Computed values

| compound | symmetry | functional | remark | result | observed |
|---|---|---|---|---|---|
| V2Mn3Al(131) | No. 65 | r2SCAN | - | surface energy γ 2.0 J m⁻² | - |
| AgSnTe2(110) | No. 123 | r2SCAN+rVV10 | - | surface energy γ 0.4 J m⁻² | - |
| YMn2O5 | No. 55 | r2SCAN+U | - | maximum local moment m_max 3.27 μ_B; volume magnetization μ0M 0.00 T; energy gain of the FM state over the most stable alternative spin configuration -7 meV per magnetic atom | YMn2O5 (phase not stated): ordered moment = 3.25 μB (for Mn, 4.2 K, Mn3+ site, helical order, neutron diffraction) |
| Dy5Ru2Te2 | Cmce | Boltzmann equation in r2SCAN | without scattering by electrons; metallic, and in good metals electrons carry most of the heat; the lattice part leaves out scattering by electrons, so may be too high | max-to-min anisotropy ratio of the phonon thermal conductivity at 300 K from r²SCAN BTE calculations 1.29; minimum over directions of the lattice thermal conductivity κl at 300 K from r2SCAN Boltzmann transport 0.48 W m-1 K-1; average κL at 300 K (BTE, r2SCAN) 0.56 W m-1 K-1 | - |
| BaZnTe2O7 | Ama2 | r2SCAN | - | V/N 14 A^3/atom | volume = 14.12 Å³/atom (296 K, diffraction) |
| laurionite-type barium hydroxide iodide | - | r2SCAN | - | conduction-band density of states effective mass 0.37 m_e; DOS effective mass md* for holes 4.34 m_e; smallest vertical gap to the next band up among states near the conduction band edge 0.07 eV; lightest principal electron mass 0.31 m_e; electron effective mass in the heaviest direction 0.43 m_e; abs(Ec↑ − Ec↓) 0.00 eV | - |
| Ca3MgAl8 | No. 160 | r2SCAN | - | net magnetization 0.0 μB per atom | - |
| chalcopyrite NaPN2 | No. 122 | r2SCAN | - | crystal density 3.17 g/cm^3; E_hull (compound itself excluded from the hull) -210 meV atom⁻¹; cohesive energy (E_coh) 4.31 eV atom⁻¹ | - |
| YCo3Ni2 | P6/mmm | r2SCAN+DMFT at 600 K with a fixed double counting | - | relative change in resistivity for a tenfold reduction in the assumed scattering rate 49 % | - |
| Ga2S3 | R-3c | r2SCAN, at 300 K with vibrations | - | r2SCAN volume at 300 K including vibrational effects 18.42 A^3/atom | Ga2S3 (Cc): volume = 21.34 Å³/atom (294 K, diffraction) |
| ScSb3Te6 | No. 11 | HSE06+D3 | - | computed band gap 0.4 eV | - |
| In3Te2 | No. 166 | isotropic Eliashberg theory in r2SCAN | - | isotropic Eliashberg Tc (r2SCAN) 0.6 K | - |